compound, space group, functional, volume [Å³ per atom], experiment
YbMg2Sb2, "P-3m1, trigonal", HSE06 hybrid DFT, 28.5, volume = 28.24 Å³/atom (diffraction)
BSF, "P21/m, monoclinic", HSE06+D3, 15.8, -